First-principles data

GaNbRhRu [P4mm] by DFT-PBEsol -> second-order elastic constant C13 208.8 GPa, second-order elastic constant C33 284.5 GPa, second-order elastic constant C44 102.3 GPa, intraband plasma frequency ω_p (isotropic average) 4.772 eV, ħω_p,ab 4.971 eV, free-carrier plasma energy in the c direction 4.348 eV
N2SZr2 [P-3m1], -1% biaxial strain in the (0001) plane by DFT-PBEsol -> second-order elastic constant C13 107.4 GPa, second-order elastic constant C33 269.6 GPa, second-order elastic constant C44 101.9 GPa, ΔE vs. the undeformed cell 3.287 meV/atom, mean in-plane normal stress in the tension-positive convention -3.706 GPa, Poisson's ratio (Voigt–Reuss–Hill average) 0.294
hcp Sc [P63/mmc] by DFT-PBEsol -> second-order elastic constant C13 29.67 GPa, second-order elastic constant C33 105.7 GPa, second-order elastic constant C44 32.51 GPa, Poisson's ratio (Voigt–Reuss–Hill average) 0.250, longitudinal sound velocity v_l (polycrystalline) 5.717 km s⁻¹, v_t (polycrystal) 3.301 km s⁻¹; vs experiment: C13 = 29.5 GPa (single crystal, 300 K), C33 = 107 GPa (hcp, 300 K), C44 = 27.2 GPa (α, close-packed hexagonal, single crystal, 300 K), Poisson's ratio = 0.279 (hcp, α, 298 K), longitudinal speed of sound = 5.57 km/s, transverse speed of sound = 3.07 km/s
O3-NaTiO2 [R-3m] by DFT-PBEsol -> second-order elastic constant C13 60.46 GPa, second-order elastic constant C33 240.5 GPa, second-order elastic constant C44 71.48 GPa, Poisson's ratio (Voigt–Reuss–Hill average) 0.232, longitudinal sound velocity v_l (polycrystalline) 7.822 km s⁻¹, v_t (polycrystal) 4.622 km s⁻¹